First-principles data

LaB₂C₂ (112) surface (P4/mbm, #127) / r²SCAN / work function 2.14 eV
YHf2Ru3 (P-3m1) / r²SCAN / formation energy -0.66 eV/atom
Fe5B2 (C2/c), (30-1) surface / r²SCAN+rVV10 / work function 4.48 eV
Zr₂Ge (101) surface (I4/mcm, #140) / PBEsol / surface energy 2.06 J/m2
Sr₃Ga₂P₄ (C2/c, #15), bands: hse06, direction: slowest, kelvin: 600, field: 100, length: 50 / ensemble Monte Carlo (on r²SCAN's valleys corrected by HSE06) (remark: with couplings borrowed from higher states, still rising where the simulation ends) / maximum drift velocity of electrons at 600 K, in the slowest direction 0.228 10⁷ cm/s
Sr₂MnTiO₅ (Ima2, #46) / r²SCAN+U, with HSE06's ε∞ / highest vibration at Γ, with the longitudinal shift 777 cm⁻¹ / largest principal refractive index 2.12
TaSb₃O₇ (P1, #1) / r²SCAN+rVV10 / formation energy -1.90 eV/atom
L21 Rh₂MnGe / r²SCAN / largest atomic moment 3.87 μB / magnetisation 1.06 T / size of the spin polarisation at Fermi level 83 % / lead of parallel spins over the best other order 145 meV per magnetic atom; vs observed: net moment 1.16 μB/atom
Ti₂GeC MAX phase / isotropic Eliashberg theory in PBEsol / superconducting temperature by isotropic Eliashberg theory 0.0 K; vs observed: superconducting temperature 9.8 K (electrical resistance)
InAlTe2 (I4/mcm) / HSE06 / calculated least direct gap 0.35 eV / density 5.33 g/cm³ / energy above competing phases 4 meV/atom
NiAu₂GeO₄ (P2/m, #10) / r²SCAN+U / bulk modulus 174 GPa
Pb3ZrTi2O9 (Pmm2) / r²SCAN / density 7.75 g/cm³ / energy above competing phases 23 meV/atom / cohesive energy 5.86 eV/atom